First-principles data

[r²SCAN] Y4SnSbS2 [P2/m]: ΔEf = -1.7 eV atom⁻¹
[vdW-DF2] cubic ZnTiF6 [Fm-3m]: ΔEf = -3.2 eV atom⁻¹
[r²SCAN+D3(BJ)] C10H8As3O6Ta [C2]: volume per atom = 13 Å3/atom
[PBEsol] tetragonal Mn4FeAl5 [P4/mmm]: magnetic moment = 0.8 μB per atom
[HSE03] hexagonal YCo2Mg3 [P6/mmm] (remark: without LO-TO splitting): maximum zone-center phonon frequency (no LO-TO splitting) = 407 1/cm
[PBEsol] rhombohedral V4WC4P [R-3m]: minimum optical phonon frequency ω_min at the Γ point (imaginary modes negative) = 87.79 1/cm
[r²SCAN+rVV10] V3Al [Cmcm]: volume per atom = 14 Å3/atom
[rMS-RPBEl] tetragonal Pu3Ge [P4mm]: average DOS within approximately ±0.4 eV of the Fermi level = 2.813 states/eV per atom, largest local spin magnetic moment μ_spin = 4.994 Bohr magnetons
[HSE06] tetragonal Sr3TiPbO7 [I4mm]: calculated band gap = 2.5 eV
[r²SCAN] L12 Pd3Sn, (001) biaxial strain, ε = -3%: crystallographic density Dx = 11.66 g/cm³, nearest-neighbor distance averaged over all atoms = 2.745 Å, shortest Sn nearest-neighbour distance = 2.745 Å, longest center-to-vertex distance in the Sn coordination polyhedron = 2.838 Å, strain along the (001) plane normal = 3.465 %
[SevenNet-l3i5 (machine-learned potential)] rhombohedral Ta4C3 [R-3m], with the lattice vectors of Hf4C3: modulus of rigidity (Hill average) = 85.40 GPa, aggregate Young's modulus Y (VRH) = 214.7 GPa, elastic constant C11 = 260.8 GPa, elastic constant C12 = 70.67 GPa, elastic constant C13 = 99.19 GPa, elastic constant C33 = 268.4 GPa
[rVV10] tetragonal BiOI [P4/nmm]: volume per atom = 25 Å3/atom [observed: volume 24.34 Å³/atom (295 K, diffraction)]
[vdW-DF-C09] tetragonal Sc4In3N7 [I4/mmm], 57% unlike-species pairs, I4/mmm ordering (remark: doubtful: it includes the strain energy of another functional's geometry): ΔE relative to the I4mm configuration = 19.80 meV per atom
[HSE06] Ti2Pd3Au4 [C2/m]: average DOS within approximately ±0.2 eV of the Fermi level = 0.281 states/eV per atom
[MACE-MPA-0 (machine-learned potential)] orthorhombic V6MnCo [Amm2]: ΔEf = -0.1 eV atom⁻¹
[PBEsol] rhombohedral Zr2In2C [R-3m]: average DOS within approximately ±0.2 eV of the Fermi level = 0.463 states/eV per atom
[PET-OMat-S (machine-learned potential)] monoclinic TiWCo3 [Cc]: volume per atom = 13 Å3/atom
[r²SCAN] Au6CuAl2 [C2/m], +3.6% biaxial strain in the (001) plane, other dimensions held: nearest-neighbor distance averaged over all atoms = 2.634 Å, shortest Al nearest-neighbour distance = 2.580 Å, longest center-to-vertex distance in the Al coordination polyhedron = 3.248 Å
[PBE0-1/3] rhombohedral CaGeC2O6 [R-3]: calculated direct gap Eg,dir = 6.437 eV, median photon energy of the optical transitions = 10.88 eV
[PBEsol+DMFT] rhombohedral Y2IrNi3 [R-3m]: max. long-lived d moment (PM state) = 0.098 Bohr magnetons, maximum instantaneous local moment of a d shell = 1.034 Bohr magnetons, mass enhancement m*/m = 1.327
[r²SCAN] trigonal Li14P2N6O3 [P-3], (0001) biaxial strain, ε = +2.4%: strain along the (0001) plane normal = -1.316 %
[MS-B86bl] monoclinic Pd2PtC2 [C2]: average DOS within approximately ±0.2 eV of the Fermi level = 0.441 states/eV per atom
[MACE-MPA-0 (machine-learned potential)] Sn8Bi2AsP3 [Pm] (remark: doubtful: it relaxed to a cell whose proportions differ from the given one's by over 8%): ΔEf = 0.0 eV atom⁻¹
[vdW-DF2] Zr6CN5 [C2/m], +1% uniaxial strain along [010]: average DOS within approximately ±0.4 eV of the Fermi level = 0.321 states/eV per atom, E_strained − E_unstrained = 1.328 meV per atom, σ (uniaxial, tension positive) = 3.156 GPa
[SCAN+rVV10] MgPb4S3Se2 [R3m]: volume per atom = 32 Å3/atom
[SevenNet-0 (machine-learned potential)] trigonal Ga5AlN3As3 [P3m1]: elastic constant C44 = 24.13 GPa, Voigt-Reuss-Hill Poisson ratio ν_VRH = 0.358, Vickers hardness (empirical model) = 2.715 GPa, longitudinal sound velocity vl (polycrystalline) = 4.001 km/s, aggregate shear-wave velocity VS = 1.881 km/s, θD^el = 242.8 K
[PBEsol] SmCoSi [P4/nmm]: magnetic moment = 2.0 μB per atom
[r²SCAN] orthorhombic CrTe2 [Pnnm], (001) biaxial strain, ε = +0.5% (remark: not the ground state): average DOS within approximately ±0.2 eV of the Fermi level = 0.556 states/eV per atom, largest local spin magnetic moment μ_spin = 3.158 Bohr magnetons, E_strained − E_unstrained = 0.465 meV per atom, ⟨σ∥⟩ (tension positive) = 0.622 GPa
[SevenNet-0 (machine-learned potential)] cubic TiTaW4 [F-43m]: bulk modulus = 229 GPa
[LDA] rhombohedral B4P3As [R3m]: ΔEf = -0.4 eV atom⁻¹
[HSE12s] rhombohedral IrCu5 [R32]: calculated band gap = 0.0 eV
[OFR2] monoclinic InHfTi2N4 [P2/m], +4.5% shear deformation between [001] and [010]: average DOS within approximately ±0.2 eV of the Fermi level = 0.485 states/eV per atom